DFT results

* Sn4PtPd3 in Pm, monoclinic: PBEsol (remark: without LO-TO splitting) highest phonon wavenumber at q = 0 (without LO–TO splitting) 191 cm^-1
* matlockite-type BaFCl in P4/nmm, +1.2% shear strain between [001] and [110]: HSE06 (remark: without LO-TO splitting) highest phonon wavenumber at q = 0 (without LO–TO splitting) 278 cm^-1
* BiTeF in P63mc, hexagonal, ε_biax = -1% in the (0001) plane: PBE0-1/3+SOC (remark: without LO-TO splitting) highest phonon wavenumber at q = 0 (without LO–TO splitting) 223 cm^-1
* CIN in R3m, rhombohedral, pressurized to 1 GPa: PET-MAD-S 1.6+D3(BJ) (machine-learned potential) (remark: without LO-TO splitting) highest phonon wavenumber at q = 0 (without LO–TO splitting) 2148 cm^-1 [experimental value: CIN (R3m) at ambient pressure: highest zone-centre phonon 2172 cm⁻¹ (78 K, Raman)]
* CdBaF4 in Cmcm, orthorhombic: r2SCAN (remark: without LO-TO splitting) highest phonon wavenumber at q = 0 (without LO–TO splitting) 534 cm^-1
* ordered Sn0.5Ge0.5 in Pmma, orthorhombic: PBEsol (remark: without LO-TO splitting) highest phonon wavenumber at q = 0 (without LO–TO splitting) 230 cm^-1
* B2 InPd: PBEsol (remark: without LO-TO splitting) highest phonon wavenumber at q = 0 (without LO–TO splitting) 145 cm^-1
* Ag2CaAs2 in P-3m1, trigonal: PBEsol (remark: without LO-TO splitting) highest phonon wavenumber at q = 0 (without LO–TO splitting) 200 cm^-1
* Ga5AlN6 in Cmmm: r2SCAN (remark: without LO-TO splitting) highest phonon wavenumber at q = 0 (without LO–TO splitting) 658 cm^-1
* Pt2Mo-type VNi2 in Immm: r2SCAN (remark: without LO-TO splitting) highest phonon wavenumber at q = 0 (without LO–TO splitting) 280 cm^-1
* MoMgS4 in P2/c, monoclinic: PBEsol (remark: without LO-TO splitting) highest phonon wavenumber at q = 0 (without LO–TO splitting) 437 cm^-1
* Al3Fe2Mn in P4/mmm, tetragonal: SOGGA (remark: without LO-TO splitting) highest phonon wavenumber at q = 0 (without LO–TO splitting) 363 cm^-1
* In4ZnAs4S in R3m, rhombohedral: PET-OMat-S (machine-learned potential) (remark: without LO-TO splitting) highest phonon wavenumber at q = 0 (without LO–TO splitting) 282 cm^-1
* HgAg2SiS4 in Pmn21, orthorhombic: r2SCAN (remark: without LO-TO splitting) highest phonon wavenumber at q = 0 (without LO–TO splitting) 514 cm^-1
* Ga2MgSe3Te in P1, triclinic, uniaxial strain ε = -0.75% along [010]: PBEsol (remark: without LO-TO splitting) highest phonon wavenumber at q = 0 (without LO–TO splitting) 279 cm^-1
* TiZrHfS6 in P312, trigonal: optB88-vdW (remark: without LO-TO splitting) highest phonon wavenumber at q = 0 (without LO–TO splitting) 336 cm^-1